r²SCAN predicts that the (100) surface plane of Li2ZnGa intermetallic [P-43m] has an E_surf of 0.9 J/m^2.

r²SCAN gives a CaAs2O6(2-1-12) slab [P-31m] an E_surf of 1.0 J/m^2.

r²SCAN predicts that an orthorhombic Co2P(001) slab has an E_surf of 2.0 J/m^2.

r²SCAN gives a BeGaBO4(02-21) slab [R3] an E_surf of 1.5 J/m^2.

an optimally tuned hybrid (PBE-based) predicts that bismuth sulfide (BiS2) [C2/m] has a tuned short-range exact-exchange admixture of 21.1 % and a spread Ω of the Wannier function used in the optimal tuning of 3.20 Å².

HSE gives BiSb3Te6 [P21/m] a calculated bandgap energy of 0.8 eV. As measured, BiSb3Te6 (alloy, R-3m) has a band gap of 0.17 eV (FTIR absorption edge).

Boltzmann equation in r²SCAN+U, with Mg's mass set to 58.7 predicts that magnesium nickel oxide (MgNiO2) [I41/amd] (temperature: 300, mass of: Mg, mass: 58.7) (remark: without scattering by spins) has a Tr(κ_ph)/3 at T = 300 K from the phonon Boltzmann equation at the r2SCAN+U level, with one atomic species assigned a different mass of 38.57 W/mK, a largest eigenvalue of the κ_l tensor at 300 K (Peierls–Boltzmann equation, r2SCAN+U, mass of one species rescaled) of 39.48 W/mK, a lowest directional κ_L at 300 K (r2SCAN+U, phonon BTE, one element's mass altered) of 36.76 W/mK, a lattice thermal conductivity anisotropy ratio κ_max/κ_min at 300 K (BTE, r2SCAN+U, one element's mass changed) of 1.07, an isotopically pure κ_lat at 300 K (orientational average, phonon BTE, r²SCAN+U, mass substitution on one element) of 39.83 W/mK and a r²SCAN+U phonon BTE thermal conductivity in the a direction at 300 K with a modified mass for one atomic species of 39.48 W/mK.

Boltzmann equation in PET-MAD, on a structure that the potential relaxed and DFT didn't gives Na6SrBi2Mg2HgO12 [P2] (temperature: 300) an off-diagonal fraction κ_OD/κ_L at 300 K (phonon Boltzmann transport, MLFF) of 30.08 %, a 4ph share of the total scattering rate of heat-carrying phonons at 300 K (phonon BTE with an ML potential) of 8.3 %, a phonon mean free path at 50% cumulative lattice thermal conductivity at 300 K (BTE, machine-learning potential) of 10.8 nm, a phonon thermal conductivity along a at 300 K from the BTE with MLIP force constants of 1.69 W/mK, a lattice contribution to the thermal conductivity along b at 300 K (Boltzmann transport, ML interatomic potential) of 1.37 W/mK and a MLIP-based BTE lattice thermal conductivity along c at 300 K of 1.36 W/mK.

r²SCAN predicts that Nd2Cd3Zn3Ge3 [P-62m] has a density ρ of 7.66 g/cm3, a decomposition energy ΔE_d (compound minus competing phases) of 22 meV per atom and a density of states at the Fermi energy of 0.12 per eV per atom.

r²SCAN predicts that tungsten aluminum germanide (WAlGe) [C2/c] has a calculated bandgap energy of 0.0 eV.

r²SCAN+U with the gap of HSE06, with independent particles predicts that nickel platinum oxide (NiPt3O6) [Pbam] has a film extinction coefficient at 365 nm of 1.29 and a refractive index n of the film at 365 nm of 3.47.

r²SCAN gives iridium platinum copper arsenide (IrPt3Cu4As) [Amm2] a bulk modulus K of 201 GPa.